Computed values

crystal; space group; case; observed; functional; remark; highest-frequency Γ mode without LO–TO splitting [cm⁻¹]
3C-carborundum; F-43m; uniaxial strain ε = -1% along [001]; unstrained SiC (3C (zinc blende), F-43m): highest zone-centre phonon = 797.5 cm⁻¹ (292 K, FTIR reflectance); Tersoff (force field); without LO-TO splitting; 1010
alpha-elemental tin; -; uniaxial strain ε = +1.6% along [001]; Sn (diamond cubic (alpha-Sn), Fd-3m): highest zone-centre phonon = 198 cm⁻¹ (film, 300 K, Raman spectroscopy); PBEsol; without LO-TO splitting; 182